Calculated properties

Compound	Symmetry	Case	Method	Remark	Result	experimental value
wurtzite AlSb	-	-	r²SCAN	without LO-TO splitting	ω$_{max}$(Γ) 326 1/cm	AlSb (F-43m): highest zone-centre phonon = 319 cm⁻¹ (infrared reststrahlen reflectivity)
TaNb4N5	Cm	-	PBEsol	-	heat of formation -1.38 eV/atom	-
In8TeSSe6	R3m	-1% biaxial strain in the (0001) plane	r²SCAN+D3(BJ)	-	hole effective mass (harmonic mean over directions) 0.236 m0	-
cubic BaTiO$_3$	Pm$\bar{3}$m, No. 221	+1% uniaxial deformation along [111]	PBEsol	-	calculated E$_{gap}$ 1.75 eV	unstrained BaTiO3 (Pm-3m): band gap = 3.41 eV (thermal gap from high-temperature equilibrium conductivity (above 600 C), conductivity minimum vs PO2)
alpha′-Ag$_3$In	-	at p = 20 GPa	LDA	doubtful	DOS within ~0.2 eV of E$_F$ 0.256 states/eV per atom	-
NiCu$_2$Zn	P4/mmm, No. 123	uniaxial strain ∥ [001]: +3%, transverse dimensions constant	PET-OMAD-S (machine-learned potential)	-	strain-induced change in total energy 6.475 meV per atom; axial stress under uniaxial loading (tensile positive) 5.908 GPa	-
CdGa$_2$S$_4$	Fd$\bar{3}$m, No. 227	-2.4% uniaxial deformation along [001]	mBJ	-	electron band mass 0.48 m0	unstrained CdGa2S4 (I-4): electron mass = 0.21 m_e (single crystal, along c, 10 K, analysis of measured exciton spectra)
MnFeCoNi	Cmmm, No. 65	at p = 1.5 GPa	LDA	-	lattice constant a 6.959 Å; b 9.529 Å; cell parameter along the c axis 2.374 Å; ρ 9.639 g/cc; average nearest-neighbour interatomic distance 2.360 Å; mean bond length between the Co site and its 12 nearest neighbours 2.400 Å	-